[vdW-DF2] Co2CuIn in P4/mmm, no. 123: net spin moment = 0.66 μ_B/atom
[DFT (PBEsol)] L21 FeCo2Ge, -1.2% [110] uniaxial strain: net spin moment = 1.34 μ_B/atom; vs measured: unstrained FeCo2Ge (full-Heusler, Fm-3m): saturation moment per atom 1.385 μB
[optB88-vdW] WMnO4 in Cmmm, no. 65: net spin moment = 0.00 μ_B/atom
[TPSS] VZn3 in P63/mmc, no. 194: net spin moment = 0.24 μ_B/atom
[DFT-LDA] Hf2MnFeRu4 in I4/mmm, no. 139: net spin moment = 0.84 μ_B/atom
[DFT (r2SCAN)] SrCuBr4 in I4/mcm, no. 140: net spin moment = 0.17 μ_B/atom
[DFT (PBEsol)] AgNi5 in Cmmm, no. 65: net spin moment = 0.44 μ_B/atom
[PBEsol+SOC] LiFeF4 in Cmmm, no. 65: net spin moment = 0.00 μ_B/atom
[hybrid DFT (HSE06)] Rb4RuO4 in C2/m, +3.38% shear strain between [100] and [010]: net spin moment = 0.22 μ_B/atom
[hybrid DFT (HSE06)] Mn8SeTe7 in P3m1 (remark: not the ground state): net spin moment = 2.50 μ_B/atom
[PBEsol+SOC] Mn2Sn in P4/nmm (remark: doubtful): net spin moment = 0.52 μ_B/atom; vs measured: Mn2Sn (P63/mmc): saturation moment per atom 0.9 μB
[DFT (r2SCAN)] LaMn2Si2 in I4/mmm, no. 139: net spin moment = 0.90 μ_B/atom; vs measured: net moment 0.688 μB/atom (give or take 0.08, the ferromagnetic component of a canted order, at 3 K, by neutron diffraction, on a powder)
[MS0] FeNiP in P-62m: net spin moment = 0.62 μ_B/atom
[hybrid DFT (HSE06)] YFe2GeSi in I4mm, no. 107, (001) plane strained biaxially by +1.5% (remark: doubtful: it relaxed to a cell whose proportions differ from the given one's by over 8%): net spin moment = 1.11 μ_B/atom
[r2SCAN+rVV10] Ba2V3O9 in P21, no. 4, (001) plane strained biaxially by +0.5%: net spin moment = 0.07 μ_B/atom
[LDA+SOC] IrRuPt2O8 in Immm, no. 71: net spin moment = 0.01 μ_B/atom
[DFT (r2SCAN)] TaFe2Ni in P4/mmm, no. 123, 2.5 GPa: net spin moment = 0.72 μ_B/atom
[WC] La2Mn2O3Se2 in I4/mmm, no. 139: net spin moment = 0.00 μ_B/atom
[MS-B86bl] VGaO3 in R-3, on the lattice of VAlO3: net spin moment = 0.40 μ_B/atom
[DFT (r2SCAN)] La3Fe6Si2Ge in C2/m: net spin moment = 0.91 μ_B/atom
[r2SCAN+rVV10] Ni4Ag in C2/m, no. 12: net spin moment = 0.57 μ_B/atom
[r2SCAN+rVV10] L12 Ni3Al, under biaxial strain of +1.6% in the (001) plane, other dimensions fixed: net spin moment = 0.23 μ_B/atom; vs measured: unstrained Ni3Al (L12, Pm-3m): saturation moment per atom 0.0575 μB
[DFT-LDA] Mn3Si in P63/mmc, no. 194 (remark: not the ground state): net spin moment = 1.07 μ_B/atom
[PBEsol+U] Cu2NiSnO4 in P2/m, no. 10: net spin moment = 0.25 μ_B/atom
[PBEsol+SOC] ZrCo2Sb2 in I4/mmm: net spin moment = 0.23 μ_B/atom
[TASK] Mn2Cd2SSe3 in R3m, no. 160 (remark: not the ground state): net spin moment = 1.25 μ_B/atom
[DFT-LDA] HfRhCo4 in F-43m, on the lattice of NbRhCo4: net spin moment = 0.93 μ_B/atom
[DFT (r2SCAN)] CmCo2 in Fd-3m (remark: not the ground state): net spin moment = 2.98 μ_B/atom
[DFT (r2SCAN)] Fe2CoNi3 in P2/m, no. 10: net spin moment = 1.65 μ_B/atom
[DFT (r2SCAN)] CaCuMnGe2 in I-4m2: net spin moment = 0.79 μ_B/atom
[PBEsol+SOC] Co4Al3GaGe4 in I4mm, no. 107: net spin moment = 0.15 μ_B/atom
[hybrid DFT (HSE06)] PdNi2Ga in P4/mmm, no. 123, (110) plane strained biaxially by +1.6% (remark: doubtful: it relaxed to a cell whose proportions differ from the given one's by over 8%): net spin moment = 0.35 μ_B/atom